First-principles data

ZnWO4 (P2/c), (010) slab, 5.8-Å-thick slab; DFT (PBEsol); VBM depth below vacuum 7.40 eV
α-ThSi2-type LaSi2, (100) slab, 6.4-Å-thick slab; DFT (PBE); density of electronic states g(E) within roughly 0.2 eV on either side of the Fermi level 0.621 states/eV per atom
Ca2ScVO6 (I4/m); DFT (PBE); highest phonon frequency at q = 0 for the cell used in the calculation 783.1 cm-1
ordered La2Hf1.5Ti0.5O7 (R-3m); MACE-MPA-0 (machine-learned potential); formation energy from the elements -3.69 eV per atom
BiInS3 (P2_1/m), (010) slab, 5.8-Å-thick slab; DFT (PBEsol); VBM depth below vacuum 5.42 eV
Li2PtSb (F-43m), neutral V_Sb, supercell of 32 atoms; optB88-vdW; density of electronic states g(E) within roughly 0.4 eV on either side of the Fermi level 0.314 states/eV per atom
LaYNb2O8 (C2), neutral La_Nb (site 2 of 2), supercell of 24 atoms; DFT (PBE); total spin magnetic moment of the cell 2 μB; largest local magnetic moment (spin contribution) 0.313 μB
rock-salt NaCl (Fm-3m), (110) surface, 14.1 Å film; PBE0@PBE; calculated energy band gap 6.35 eV; vs expt.: bulk NaCl (Fm-3m): band gap 8.6 eV (298 K)
IrCuAl2 (Cmme), Pb substituting for Al (12-fold site), 1 in 16; PBE+rVV10L; density of electronic states g(E) within roughly 0.4 eV on either side of the Fermi level 0.150 states/eV per atom
wurtzite ZnTe (P6_3mc), (10-10) slab, 7.5-Å-thick slab; RPBE+D3; calculated minimum direct energy gap 1.831 eV; vs expt.: ZnTe (P63mc): band gap 2.3 eV (nanostructure, micro-photoluminescence of single nanowires at room temperature)
ordered Cu2Zn0.5Hg0.5SiSe4 (C2); DFT (PBE); crystal density 5.532 g/cm^3; mean distance to the closest neighbouring atom 2.396 angstrom; a-axis length 8.019 angstrom; lattice parameter b 11.27 angstrom; c lattice constant 8.023 angstrom; angle β between the conventional lattice vectors a and c 90.02 degrees
Ca3Ag3As2P (P-62m); DFT (PBEsol); crystal density 5.723 g/cm^3; mean distance to the closest neighbouring atom 2.774 angstrom; a-axis length 7.054 angstrom; c lattice constant 4.206 angstrom; average distance between As and its 9 nearest neighbours 2.906 angstrom; average distance between P and its 9 nearest neighbours 2.772 angstrom
BeGeAs2 (R3m), (11-20) slab, 3.9-Å-thick slab; RPBE (remark: doubtful: it includes the strain energy of another functional's geometry); surface energy σ 0.43 J m-2
RhCo2, slab model of the (001) surface, thickness ≈ 12 Å, indexed as {110} in the underlying cubic cell, Fe substituted for the outermost Co; DFT (PBEsol); electron work function 4.05 eV
ordered Mg0.25Zn0.25Cd0.5F2 (Immm); DFT (PBEsol); average distance between Zn and its 6 nearest neighbours 2.060 angstrom
CuPt-ordered Ga0.5Al0.5As, (11-20) slab, 16.1-Å-thick slab; MS2 (remark: doubtful: it includes the strain energy of another functional's geometry); surface energy σ 0.81 J m-2
Mo2C (Pbcn), (010) slab, 12.0-Å-thick slab; DFT (PBEsol); surface energy σ 3.37 J m-2
zinc-blende GaAs (F-43m), (110) surface, 4.0 Å film; MS2; E_vac − E_CBM 3.69 eV; vs expt.: electron affinity 4.07 eV (single crystal, (110) face, photoelectric threshold minus gap)
In2AlNP2 (P3m1); DFT (PBEsol); formation energy from the elements -0.15 eV per atom
Ni2In3 (P-3m1); DFT (PBE); density of electronic states g(E) within roughly 0.4 eV on either side of the Fermi level 0.362 states/eV per atom
W2MoS3Se3 (Cm), two-dimensional (2D) nanosheet, 1 monolayer; PET-OMat-S+D3(BJ) (machine-learned potential); cleaving energy 0.52 J m-2
HfTaC2 (P4/mmm), N substituting for C (next to 2 Hf and 4 Ta), 12.5% N; rev-vdW-DF2; density of electronic states g(E) within roughly 0.4 eV on either side of the Fermi level 0.254 states/eV per atom
ordered GaTe0.5Se0.5 (R3m), Cl_Se, -1% biaxial strain in the (0001) plane (indexed on the ordered cell), 14.3% Cl doping; PBEsol+D3(BJ); calculated largest energy gap near the Fermi level 0.364 eV; calculated HOMO-LUMO gap 0.000 eV; vs expt.: GaTe0.5Se0.5 (alloy, monoclinic, C2/m): band gap 1.8 eV (nanostructure, photoluminescence)
IrCo2Ga3 (P4/mmm), neutral V_Ga (next to 8 Co and 6 Ga), supercell of 24 atoms; DFT (PBEsol); density of electronic states g(E) within roughly 0.4 eV on either side of the Fermi level 0.464 states/eV per atom; total spin magnetic moment of the cell 0.000 μB; largest local magnetic moment (spin contribution) 0.000 μB
NbWS2Se2 (P-6m2), neutral V_W, 24 atoms per supercell, pure elements as reference; PBE+D3(BJ); E_form 6.06 eV
GeSiO3 (R-3), two-dimensional (2D) nanosheet, 1 monolayer; GLLB-SC; conduction-band effective mass 1.29 m₀
ordered Ag2Se0.5Te0.5 (Pc); PET-MAD-S 1.6 (machine-learned potential) (remark: doubtful; without LO-TO splitting); highest-frequency Γ mode without LO–TO splitting 152 cm-1
PdNb2S6 (C2/m), two-dimensional (2D) nanosheet, 1 monolayer; vdW-DF-cx; electron work function 5.71 eV
LiBO2 (P21/c), N substituting for O (4-fold site), 1 in 16; SCAN; total spin magnetic moment of the cell 1 μB; largest local magnetic moment (spin contribution) 0.614 μB
rutile TiO2 (P4_2/mnm), (110) slab, 16.2-Å-thick slab; r2SCAN meta-GGA; VBM depth below vacuum 7.60 eV; vs expt.: ionisation energy 8.2 eV ((110) face)
C14 TaCo2 (P63/mmc), Fe substituting for Co (site 2 of 2), 12.5% Fe; DFT (PBEsol) (remark: doubtful); total spin magnetic moment of the cell 1.95 μB
zinc-blende TiC (F-43m), (110) slab, 11.6-Å-thick slab; DFT (PBE); surface energy σ 1.99 J m-2; vs expt.: TiC (Fm-3m): mean surface energy 1.19 J/m² (face)